| compound | symmetry | case | experiment | theory | remark | result |
|---|---|---|---|---|---|---|
| Pb2Cd2SnS5 | I4mm | +1% biaxial strain in the (110) plane | - | r2SCAN meta-GGA | - | calculated minimum direct energy gap 0.886 eV |
| SrPtTeO6 | P312, no. 149 | - | - | r²SCAN0 | - | calculated minimum direct energy gap 5.269 eV |
| Au4Sc4TeSe7 | Pm, no. 6 | at the lattice parameters of Au4In4TeSe7 | - | DFT-LDA | doubtful: a control may not isolate what it is meant to, or may not be quite as described | calculated minimum direct energy gap 1.237 eV |
| Cs2I3Br | C2/m, no. 12 | - | - | DFT-LDA | - | calculated minimum direct energy gap 1.260 eV |
| CH3SiNO | Pnma, no. 62 | - | - | HSE06+D3 | - | calculated minimum direct energy gap 7.219 eV |
| C20H8Cl4N2 | P21/c, no. 14 | under 2 GPa pressure | - | HLE16 | - | calculated minimum direct energy gap 0.575 eV |
| Nb2Co2GaP | I-42d, no. 122 | - | - | SCAN | - | calculated minimum direct energy gap 0.814 eV |
| IrAsTe | Pca21, no. 29 | -2.25% strain along [010], no Poisson relaxation | - | HSE06 hybrid DFT | - | calculated minimum direct energy gap 1.844 eV; 50th-percentile optical transition energy 4.726 eV; E_strain 10.98 meV/atom; uniaxial stress (+ tensile, − compressive) -8.115 GPa |
| gold trichloride (AuCl3) | P21/c, no. 14 | -1.5% uniaxial strain parallel to [100] | - | rev-vdW-DF2 | - | calculated minimum direct energy gap 1.100 eV |
| Pb3P2Se6 | P-3, no. 147 | -2% uniaxial strain parallel to [1-100] | - | HSE06 hybrid DFT | - | calculated minimum direct energy gap 1.894 eV; E_strain 0.974 meV/atom; uniaxial stress (+ tensile, − compressive) -0.509 GPa |
| Pb2TiSnO6 | Pmm2 | - | - | B3LYP+SOC | - | calculated minimum direct energy gap 3.716 eV |
| carbon ditelluride (CTe2) | P42/mnm, no. 136 | under 1.5 GPa pressure | - | HSE06+D3 | - | calculated minimum direct energy gap 1.815 eV |
| Cs2KInCl4 | Cm, no. 8 | - | - | r2SCAN meta-GGA | - | calculated minimum direct energy gap 3.381 eV |
| Mg3Al2P4 | C2/c, no. 15 | under 6 GPa pressure | - | vdW-DF3-opt1 | - | calculated minimum direct energy gap 1.362 eV |
| YNiSb | F-43m | -0.8% biaxial strain in the (001) plane | - | HSE06 hybrid DFT | - | calculated minimum direct energy gap 1.524 eV |
| VNbO5 | P4/nmm | +0.75% uniaxial strain along [100] | - | MN12-SX | - | calculated minimum direct energy gap 3.075 eV |
| beta-lead monoxide | Pbcm, no. 57 | under 1 GPa pressure | PbO (P4/nmm) at ambient pressure: smallest direct gap = 2.84 eV (300 K, optical absorption) | HSEsol | - | calculated minimum direct energy gap 3.221 eV |
| C2H6Hg2O6S2 | C2/c, no. 15 | under 6 GPa pressure | - | PBEsol+D3(BJ) | - | calculated minimum direct energy gap 2.924 eV |
| SrIn2CdCl6 | R3 | - | - | HSE06 hybrid DFT | - | calculated minimum direct energy gap 4.471 eV; harmonic mean of the directional hole effective masses 4.648 mₑ |
| C18Br6 | Fdd2, no. 43 | - | - | evGW@r²SCAN | - | calculated minimum direct energy gap 3.138 eV |
| pyrochlore bismuth pyrostannate | Fd-3m, no. 227 | +2% biaxial strain parallel to (110), zero out-of-plane strain | - | DD-r²SCANH | - | calculated minimum direct energy gap 4.549 eV |
| lanthanum arsenate (LaAsO4) | I41/amd, no. 141 | - | - | HSE06 hybrid DFT | - | calculated minimum direct energy gap 6.124 eV; Hill shear modulus 38.71 GPa; E_Hill 104.3 GPa; elastic tensor component C11 194.3 GPa; elastic tensor component C12 30.10 GPa; elastic tensor component C13 84.83 GPa |
| BTe | Fmm2 | +1.12% shear strain between [010] and [100] | - | M08-HX | - | calculated minimum direct energy gap 5.340 eV |
| MgCdHg2Se4 | P-1, no. 2 | (010) in-plane biaxial strain of +2.4% | - | PBEsol+D3(BJ) | - | calculated minimum direct energy gap 1.231 eV |